First-principles data

- Ga2Ge2O7 in C2/c: r2SCAN meta-GGA volume 12.1 Å³ per atom
- Bi16FeSn15O56 in P-1: r2SCAN meta-GGA volume 13.7 Å³ per atom
- antiperovskite Ca3TlN: r2SCAN meta-GGA volume 23.8 Å³ per atom
- Na6Hf2O7 in C2/c: r2SCAN+rVV10 volume 12.5 Å³ per atom
- InCrO3 in Pnma: r2SCAN meta-GGA volume 10.5 Å³ per atom
- Na2GeO3 in Cmc2_1: r2SCAN+rVV10 volume 13.6 Å³ per atom [lab value: volume = 13.78 Å³/atom (diffraction)]
- Ba2P2S6 in P2_1/c: r2SCAN+rVV10 volume 25.5 Å³ per atom [lab value: volume = 25.44 Å³/atom (diffraction)]
- Co2AlGe in Fm-3m: r2SCAN meta-GGA volume 11.5 Å³ per atom
- Zr2Fe3Ir in P6_3/mmc: r2SCAN meta-GGA volume 15.2 Å³ per atom
- half-Heusler LaPtBi: DFT (PBEsol) volume 27.0 Å³ per atom
- Zr2BeAs in P2_1/m: r2SCAN meta-GGA volume 17.0 Å³ per atom
- stephanite (Ag5SbS4): r2SCAN+rVV10 volume 20.6 Å³ per atom [lab value: volume = 20.80 Å³/atom (diffraction)]
- Lu8TiGe3O20 in P1, no spin: r2SCAN meta-GGA volume 13.5 Å³ per atom
- Nd3Ru2Ga3 in Cmcm: r2SCAN meta-GGA volume 21.5 Å³ per atom
- KNa3WO5 in C2/m: r2SCAN+rVV10 volume 14.4 Å³ per atom [lab value: volume = 15.13 Å³/atom (diffraction)]
- Y7Mn8SbTe8O48 in P-1: r2SCAN+U volume 12.5 Å³ per atom
- scheelite-type HfSiO4: r2SCAN meta-GGA volume 9.7 Å³ per atom [lab value: HfSiO4 (I41/amd): volume = 10.73 Å³/atom (diffraction)]
- NbWB in Cmcm: r2SCAN meta-GGA volume 12.9 Å³ per atom
- FePd5 in Cmmm: r2SCAN meta-GGA volume 14.6 Å³ per atom
- Ba6Mn5O16 in Cmce: r2SCAN+rVV10 volume 13.7 Å³ per atom [lab value: volume = 13.88 Å³/atom (diffraction)]
- K3Au3Sb2 in R-3m: r2SCAN+rVV10 volume 29.4 Å³ per atom [lab value: volume = 29.83 Å³/atom (diffraction)]
- Ti6NiC4 in Cmcm: r2SCAN meta-GGA volume 11.6 Å³ per atom
- BaZn(BO3)F in P-6: r2SCAN+rVV10 volume 13.4 Å³ per atom [lab value: volume = 13.59 Å³/atom (diffraction)]
- Ag2HgGeSeS3 in Pc: r2SCAN meta-GGA volume 23.9 Å³ per atom
- Ti3Ir3Al2 in R-3m: r2SCAN meta-GGA volume 14.8 Å³ per atom
- MgCdZn2Te4 in I-4: r2SCAN+rVV10 volume 31.1 Å³ per atom
- Sr3IrO6 in P2_1/c: r2SCAN+rVV10 volume 14.5 Å³ per atom
- Ac3Mg2Au3In in Amm2: r2SCAN meta-GGA volume 27.4 Å³ per atom
- triclinic CuWO4 in P-1: r2SCAN+U volume 11.1 Å³ per atom [lab value: volume = 11.02 Å³/atom (diffraction)]
- La5Al2 in Ibam: r2SCAN meta-GGA volume 31.5 Å³ per atom
- MgZnGe in P4/nmm: DFT (PBEsol) volume 17.8 Å³ per atom
- C2F4 in P2_1/c: r2SCAN+rVV10 volume 11.6 Å³ per atom